| Crystal | Space group | Case | Theory | Remark | Volume [Å³ per atom] | measured |
|---|---|---|---|---|---|---|
| Ti-Ag-Au compound Ti6AgAu | P4/mmm, tetragonal | P4/mmm atomic arrangement with 67% mixed pairs | r²SCAN | - | 16.8 | - |
| beta-Fe2PO5 | I41/amd | -1% uniaxial strain along [110] | PET-OMat-S (machine-learned potential) | doubtful: this method may have relaxed the cell to another structure than the given one | 11.5 | unstrained Fe2PO5 (I41/amd): volume 11.13 Å³/atom (17 K, diffraction) |
| SrSnO2S | P4/mmm | at 3 GPa | PET-OMat-S (machine-learned potential) | - | 17.1 | - |
| SnSi4CGe4 | R3m, rhombohedral | at p = 3 GPa | GGA-PBE | - | 20.3 | - |